Calculated properties

Task: estimate the DFT (PBEsol) result for CrSi2 [I4/mmm].
Answer: volume 11.6 Å³/atom
In experiments on CrSi2 (P6422), the volume is 12.02 Å³/atom (diffraction).

Task: estimate the DFT (PBEsol) result for Cr_Sn in Cd₂Sn₂GeO₈ [P1̄] (1 out of 4) (remark: doubtful: it relaxed to a cell whose proportions differ from the given one's by over 8%).
Answer: net spin moment of the cell 1.924 μB and largest spin moment on one atom 1.849 μB

Task: estimate the DFT-LDA result for V_N× (site 4 of 4) in Sc₂InN₃ (scandium indium nitride) [P3̄m1] (36-atom supercell, referenced to the pure elements) (remark: doubtful: it includes the strain energy of another functional's geometry).
Answer: defect formation energy 1.76 eV

Task: estimate the r2SCAN meta-GGA result for beta-germanium nitride (0001) [P6₃/m] (7.7 Å thick layer).
Answer: mean distance to the nearest neighbour 1.794 Å, distance between the film's outermost nuclei 6.818 Å and shortest distance between two atoms 1.721 Å

Q: What does DFT-LDA give for NbTi₃O₈ (niobium titanium oxide) [P2/m] (remark: doubtful)?
A: The density of states within about 0.4 eV of the Fermi level is 0.321 states/eV per atom.

Task: estimate the DFT (PBEsol) result for CrB-type calcium monosilicide (001) (7.7 Å thick layer).
Answer: work function 3.49 eV

Task: estimate the MACE-MPA-0 (machine-learned potential) result for Sb₃AsTa₄O₁₆ [P2] (remark: doubtful: the cell and its end members may not have kept one structure).
Answer: energy of mixing from AsTaO4 and SbTaO4 in the Pnna structure -0.135 meV/atom

Q: What does DFT (PBE) give for W_Mo (site 2 of 2) in molybdenum mononitride [P6₃/mmc] (1 out of 16)?
A: The density of states within about 0.4 eV of the Fermi level is 0.418 states/eV per atom.

Task: estimate the DFT-LDA result for iron (111) [Fm3̄m] (3.9 Å thick layer) (remark: doubtful).
Answer: work function 5.41 eV
Experimentally, Fe (bcc, Im-3m) has a work function of 4.81 eV (single crystal, (111) face, photoemission).

Q: What does PET-OMat-S+D3(BJ) (machine-learned potential) give for ordered KAl₀.₅In₀.₅Te₂ [I4̄2m]?
A: The volume is 32.3 Å³/atom.

Task: estimate the PBE0@PBE result for the (010) face of InGa₅As₆ (indium gallium arsenide) [Cm] (6.1 Å thick layer).
Answer: electron affinity 4.29 eV

Task: estimate the DFT (PBEsol) result for Cd_Ag in Cu₃AgI₄ (copper silver iodide) [P4̄3m] (1 out of 4).
Answer: net spin moment of the cell 0.926 μB and largest spin moment on one atom 0.169 μB